Simulation summary

1. Al2AsBi [P3m1]: LDA+SOC calculated bandgap energy 0.0 eV
2. scandium digermanate [C2/c]: DFT-PBE average distance from the Sc site to its 5 nearest neighbors 2.126 angstrom
3. Y2ScAlO6 [P-6m2]: DFT-PBEsol lowest q = 0 optical phonon frequency ν_opt (minus sign if imaginary) 101.7 cm-1, average electronic part of the relative permittivity 4.085, isotropically averaged refractive index n(λ → ∞) 2.021, optical anisotropy Δn (ne − no) -0.018
4. L1₀-ordered AuAg, +3% uniaxial strain along [100]: DFT-PBE (remark: doubtful) c-axis length 4.094 angstrom, average distance from each atom to its closest neighbor 2.922 angstrom, distance from gold to the closest atom in its first coordination shell 2.922 angstrom, longest Au bond length in the first coordination shell 2.997 angstrom
5. CoPdGe2 [P21]: DFT (LDA) volume 14 Å³/atom
6. VTiC2 [R-3m]: DFT (LDA) calculated bandgap energy 0.0 eV
7. WVSeTe3 [P3m1], on the lattice of WMoSeTe3: rev-vdW-DF2 highest spin moment of any atom 0.792 Bohr magnetons
8. palladous oxide [P63mc]: MACE-MPA-0 (machine-learned potential) volume 13 Å³/atom; vs experimental value: PdO (P42/mmc): volume = 12.23 Å³/atom (diffraction)
9. CoNiAl [P3m1]: DFT-PBE DOS within ~0.2 eV of EF 1.035 states/eV per atom, mean carrier speed at the Fermi energy 2.188 10⁵ m/s, spin polarization around the Fermi energy -39.92 %, highest spin moment of any atom 1.280 Bohr magnetons, Drude ħω_p (rms average over x, y and z) 4.455 eV, intraband plasma frequency ωp (E ∥ ab) 4.480 eV
10. elemental silicon-XII, at 2.5 GPa: SCC-DFTB (tight binding) volume 18 Å³/atom; vs experimental value: Si (Fd-3m) at ambient pressure: volume = 20.02 Å³/atom (298 K, diffraction)
11. RhCo3 [P-6m2], at 10 GPa: DFT-PBEsol ΔV/V -3.670 %
12. TiPdZn2 [Fm-3m], +0.8% uniaxial strain along [110]: DFT-PBEsol volume 14 Å³/atom
13. ordered PbZr0.5Ti0.5O3 [P4/mmm], at 12 GPa: SevenNet-0 (machine-learned potential) volume 13 Å³/atom
14. RuCoSi2 [P4/mmm], +1.5% biaxial strain in the (001) plane: SevenNet-l3i5 (machine-learned potential) volume 12 Å³/atom
15. SrPbRu2O6 [Pmma], Pmma order with 33% unlike pairs: r2SCAN+rVV10 (remark: doubtful: it includes the strain energy of another functional's geometry) relative energy vs. Imm2 ordering 2.088 meV atom⁻¹
16. pyrite-type magnesium ditelluride [Pa-3], -0.75% biaxial strain in the (111) plane: DFT-PBE volume 30 Å³/atom; vs experimental value: unstrained MgTe2 (Pa-3): volume = 28.89 Å³/atom (diffraction)
17. PTaC2 [P3m1]: PBE+D3(BJ) volume 13 Å³/atom
18. ordered SnS0.2SeTe0.8 [P3m1]: r2SCAN+rVV10 (remark: doubtful: it includes the strain energy of another functional's geometry) ΔEf -0.3 eV/atom
19. CsLiCrO4 [F-43m]: HSEsol calculated bandgap energy 4.1 eV
20. YScO3 [Pnma], +3% biaxial strain in the (001) plane: MACE-MPA-0 (machine-learned potential) E(ε) − E(0) 19.20 meV atom⁻¹, average of the two in-plane principal stresses (tension taken as positive) 7.822 GPa
21. Ga2Al2PAs3 [P-4m2], +1% biaxial strain in the (001) plane: DFT-r2SCAN hole effective mass (harmonic mean over directions) 0.273 m_0, E(ε) − E(0) 1.789 meV atom⁻¹, average of the two in-plane principal stresses (tension taken as positive) 1.254 GPa
22. h-scandium(III) nitride [P63/mmc]: DFT-PBE volume 14 Å³/atom; vs experimental value: ScN (Fm-3m): volume = 10.94 Å³/atom (diffraction)
23. LiBe2Ge2 [P4/nmm]: DFT-r2SCAN density 3.937 g/cm^3, average distance from each atom to its closest neighbor 2.385 angstrom, a 3.750 angstrom, c-axis length 10.21 angstrom, average distance from the Li site to its 16 nearest neighbors 3.031 angstrom
24. ordered HgS0.5Se0.5 [P3m1], +2% biaxial strain in the (0001) plane: Stillinger-Weber (force field) volume 27 Å³/atom